{"compound": "barium magnesium oxide Ba3MgO", "space_group": "Pm-3m, No. 221", "method": "LAK", "density of states within about 0.4 eV of the Fermi level [states/eV per atom]": 0.852}
{"compound": "tantalum hafnium vanadium nitride Ta2HfVN4", "space_group": "P4mm, No. 99", "system": "on the lattice of Ta2NbVN4", "method": "r²SCAN+rVV10", "density of states within about 0.2 eV of the Fermi level [states/eV per atom]": 0.431}
{"compound": "strontium pyrovanadate", "space_group": "C2/m, No. 12", "method": "PET-MAD-S 1.6 (machine-learned potential)", "volume [Å³/atom]": 16.4, "measured": "Sr2V2O7 (P41): volume = 14.50 Å³/atom (diffraction)"}
{"compound": "La2SSe2", "space_group": "Immm, No. 71", "method": "DFT (r2SCAN)", "remark": "doubtful", "hole mass (harmonic mean over directions) [m_e]": 0.514}
{"compound": "magnesium mercury oxide Mg3HgO4", "space_group": "P3m1, No. 156", "method": "DFT (PBEsol)", "remark": "doubtful: the gap is so narrow that the bands may be inverted", "hole mass (harmonic mean over directions) [m_e]": 0.614}
{"compound": "RuNi4Al5 intermetallic", "space_group": "P4/mmm, No. 123", "method": "DFT (PBEsol)", "phonon-limited resistivity at 300 K [μΩ cm]": 9.6}
{"compound": "theta-Al2Cu", "method": "hybrid DFT (HSE06)", "remark": "without LO-TO splitting", "highest zone-center phonon frequency [cm-1]": 316}
{"compound": "Hf4AlAsN2", "space_group": "P-6m2", "method": "DFT (PBEsol)", "elastic constant C33 [GPa]": 302.3, "elastic constant C44 [GPa]": 143.4, "Poisson's ratio (Hill average)": 0.238, "longitudinal speed of sound in a polycrystal [km/s]": 5.252, "transverse speed of sound in a polycrystal [km/s]": 3.079, "elastic Debye temperature [K]": 410.2}
{"compound": "HZO", "space_group": "Cmmm, No. 65", "system": "at 3 GPa", "method": "hybrid DFT (HSE06)", "computed smallest direct gap [eV]": 5.244}
{"compound": "MgAg4Sn intermetallic", "space_group": "F-43m, No. 216", "method": "DFT (r2SCAN)", "density of states within about 0.2 eV of the Fermi level [states/eV per atom]": 0.165}
{"compound": "yttrium zirconium nitride Y2ZrN3", "space_group": "P-3m1, No. 164", "system": "at 4 GPa", "method": "DFT (r2SCAN)", "remark": "without LO-TO splitting", "highest zone-center phonon frequency [cm-1]": 520}
{"compound": "LiCuInAlTe2S2", "space_group": "P1, No. 1", "method": "DFT (PBEsol)", "hole mass (harmonic mean over directions) [m_e]": 0.370, "shear modulus (Hill average) [GPa]": 19.97, "Young's modulus (Hill average) [GPa]": 52.55, "highest zone-centre vibration of the computed cell [cm⁻¹]": 412.1, "energy of mixing from LiCuInAlTe4 and LiCuInAlS4 in the I-4 structure [meV/atom]": 21.81, "Poisson's ratio (Hill average)": 0.316}
{"compound": "magnesium cadmium zinc selenide MgCd3Zn3Se7", "space_group": "R3m, No. 160", "method": "PET-OMat-S (machine-learned potential)", "lowest optical phonon at the zone centre (negative if imaginary) [cm⁻¹]": 21.70, "mean lattice thermal conductivity at 300 K [W/(m K)]": 4.555, "lattice thermal conductivity across the c axis at 300 K [W/(m K)]": 4.756, "lattice thermal conductivity along the c axis at 300 K [W/(m K)]": 4.154, "mean lattice thermal conductivity at 300 K with a single isotope of each element [W/(m K)]": 4.666}
{"compound": "sphalerite (zinc sulphide)", "system": "-1% uniaxial strain along [001]", "method": "r²SCAN+D4", "lowest optical phonon at the zone centre (negative if imaginary) [cm⁻¹]": 278.6, "mean electronic relative permittivity": 5.434, "long-wavelength refractive index (mean over directions)": 2.331, "birefringence (extraordinary less ordinary index)": -0.011, "measured": "unstrained ZnS (cubic, F-43m): electronic permittivity = 5.13, refractive index = 2.35 (at 633 nm, bulk, mean index); unstrained ZnS (wurtzite, P63mc): size of the birefringence = 0.004 (single crystal, at 1400 nm)"}
{"compound": "MgYLa2O", "space_group": "P4/mmm", "method": "SCAN", "formation energy [eV/atom]": -1.34}
{"compound": "MoFe8 intermetallic", "space_group": "I4/mmm, No. 139", "method": "DFT (r2SCAN)", "remark": "doubtful", "density [g/cm³]": 8.350, "mean distance to the nearest neighbour [Å]": 2.462, "lattice constant a [Å]": 8.615, "lattice constant c [Å]": 2.909, "mean distance from the Fe site to its 14 nearest neighbours [Å]": 2.660}
{"compound": "SrPdH6", "space_group": "R-3m", "system": "-0.75% uniaxial strain along [0001]", "method": "DFT-LDA", "computed smallest direct gap [eV]": 2.395}
{"compound": "wurtzite GaP", "space_group": "P63mc", "method": "DFT (r2SCAN)", "lattice constant a [Å]": 3.841, "lattice constant c [Å]": 6.335, "density [g/cm³]": 4.131, "mean distance to the nearest neighbour [Å]": 2.357, "mean distance from Ga to its 4 nearest neighbours [Å]": 2.360, "measured": "GaP (F-43m): density = 4.13 g/cm³ (theoretical density); GaP (P63mc): a = 3.839, c = 6.34 Å (nanostructure, powder X-ray diffraction)"}
{"compound": "InGa4NAs4", "space_group": "R3m, No. 160", "method": "GFN1-xTB (tight binding)", "remark": "without LO-TO splitting", "highest zone-center phonon frequency [cm-1]": 449}
{"compound": "Co2CrS4", "space_group": "P-42m", "method": "r²SCAN+rVV10", "remark": "doubtful", "volume [Å³/atom]": 19.4}
{"compound": "VPd intermetallic", "space_group": "P4/mmm, No. 123", "method": "DFT (PBEsol)", "resistivity times mean free path, ρλ (mean over directions) [10⁻¹⁶ Ω m²]": 7.070, "resistivity times mean free path, ρλ (in the basal plane) [10⁻¹⁶ Ω m²]": 6.862, "resistivity times mean free path, ρλ (along c) [10⁻¹⁶ Ω m²]": 7.528, "Poisson's ratio (Hill average)": 0.295, "longitudinal speed of sound in a polycrystal [km/s]": 6.160, "transverse speed of sound in a polycrystal [km/s]": 3.323}
{"compound": "MgZnIn4O8", "space_group": "F-43m", "system": "-0.75% uniaxial strain along [111]", "method": "r²SCAN+rVV10", "volume [Å³/atom]": 12.6}
{"compound": "SnGe3Se2Te2", "space_group": "Cm, No. 8", "method": "HISS", "remark": "doubtful: it relaxed to a cell whose proportions differ from the given one's by over 8%", "mean electron effective mass [m_e]": 0.20}
{"compound": "In2PAs", "space_group": "P3m1, No. 156", "system": "-2.4% biaxial strain in the (0001) plane", "method": "GFN1-xTB (tight binding)", "volume [Å³/atom]": 26.5}